HoAsO4 (I41/amd): theory against experiment

Lattice constant c
- lab: 6.316 Å (zircon)
- calculated, GGA-PBEsol: 6.266 Å

Lattice constant a
- lab: 7.055 Å (zircon)
- lab: 7.05 Å (diffraction)
- calculated, GGA-PBEsol: 7.065 Å

Highest zone-center phonon (calculated without LO-TO splitting)
- lab: 895 cm⁻¹ (polarised Raman)
- calculated, r²SCAN: 893 cm⁻¹